Calculated properties

Task: estimate the HSE06@PBE result for a freestanding sheet of indium monosulfide.
Answer: calculated band gap 2.81 eV

Q: What does DFT-LDA give for CdCoO₂ in P4̄m2 (remark: not the ground state)?
A: The calculated band gap is 0.00 eV.

Q: What does HSEsol give for HfSnO₄ in P2₁/m?
A: The calculated band gap is 4.16 eV.

Q: What does HSE06@PBE give for cubic perovskite CsCdBr3 in Pm-3m?
A: The calculated band gap is 1.74 eV.
Experiment gives CsCdBr3 (P63/mmc) an optical gap of 4.1 eV (experimental value quoted from earlier work).

Task: estimate the HSE06@PBE result for berlinite AlPO4 in P3121 (-1% biaxial strain in the (0001) plane).
Answer: calculated band gap 7.42 eV
In the lab, unstrained AlPO4 (phase not stated) shows an optical gap of 8.1 eV.

Q: What does HSE give for SnGeSeTe in Pmm2 (-0.75% biaxial strain in the (001) plane) (remark: doubtful: the step to a band edge, which was taken from another method's bands, may not hold here)?
A: The calculated band gap is 0.00 eV.

Task: estimate the GGA-PBEsol result for cubic perovskite lead hafnate (at 6 GPa).
Answer: calculated band gap 2.39 eV
When PbHfO3 (perovskite, Pbam) at ambient pressure is measured, the band gap is 3.4 eV (optical measurement).

Task: estimate the GW (G0W0@PBE) result for wurtzite beryllium selenide (+1.5% biaxial strain in the (0001) plane).
Answer: calculated band gap 4.56 eV
Experiment gives unstrained BeSe (F-43m) a band gap of 4.0 eV.

Q: What does PBEsol+D3(BJ) give for Mg₂GeSiN₄ in Pc (+2% uniaxial strain along [100], other dimensions held)?
A: The calculated band gap is 3.40 eV.

Task: estimate the LAK result for silicon carbide in P6̄m2.
Answer: calculated band gap 2.29 eV
As measured, SiC (4H, P63mc) has a band gap of 3.23 eV (approximate).

Task: estimate the LAK result for Cd₃Zn₃C₂Te₂ in Cmm2.
Answer: calculated band gap 0.00 eV

Task: estimate the GGA-PBE result for NaCl-type yttrium monoselenide (-3% biaxial strain in the (001) plane).
Answer: calculated band gap 0.00 eV
As measured, unstrained YSe (Fm-3m) has a band gap of 0 eV (a metal, no gap).